Computed values

TiNb2Sb (space group #131), neutral antisite antimony on the titanium sublattice, 32-site supercell, all Δμ = 0 relative to the elemental phases
functional: DFT-r2SCAN
defect formation enthalpy ΔH_f: 1.04 eV

LaZr8(001) (space group #139), 6.8 Å slab
functional: DFT-r2SCAN
surface energy γ: 1.37 J/m2

CsRbNb2N4 (space group #216)
functional: PET-OMAD-S (machine-learned potential)
B_0: 98 GPa

AgCuIn2S4(100) (space group #121), 5.6 Å slab
functional: DFT-r2SCAN
surface energy γ: 0.59 J/m2

In4SbSe3 (space group #139), neutral selenium-site vacancy (site 1 of 2), simulation box of 32 atoms
functional: r²SCAN+SOC
mean density of states in a window of roughly ±0.4 eV centred on E_F: 0.289 states/eV per atom

K2AgVS4 (space group #70)
functional: r²SCAN+SOC
remark: doubtful: it includes the strain energy of another functional's geometry
enthalpy of formation: -1.13 eV per atom

V3Au2(110) (space group #139), 6.5 Å slab
functional: HISS
calculated band-gap energy: 0.00 eV

SrLaZn2Si2(11-20) (space group #164), 8.4 Å slab
functional: DFT-HSE06
electron work function: 3.15 eV

Co3Ge2 (space group R-3m), (10-11) surface, 8.3 Å film
functional: DFT-r2SCAN
remark: doubtful
surface energy γ: 1.37 J/m2

diantimony tritelluride (Sb2Te3), sulfur atom occupying a tellurium lattice site (3-fold site) in a sheet, sublattice concentration 1/36
functional: HISS
remark: doubtful
IP: 5.45 eV

NaMoTl2F6 (space group #225), zinc atom occupying a thallium lattice site, sublattice concentration 1/8
functional: DFT-PBEsol
lattice constant a: 8.602 angstrom
average distance from the dopant site to its 12 nearest neighbors: 3.208 angstrom
per-atom volume change ΔV/V_0: 0.639 %

half-Heusler TaIrGe, cobalt atom occupying an iridium lattice site, sublattice concentration 1/8
functional: DD-PBE0
calculated widest gap in the density of states around E_F: 1.277 eV
calculated occupied-unoccupied gap: 1.277 eV
expt.: undoped TaIrGe (cubic half-Heusler (LiAlSi-type), F-43m): band gap = 1.64 eV (ceramic, 300 K, UV-vis diffuse reflectance)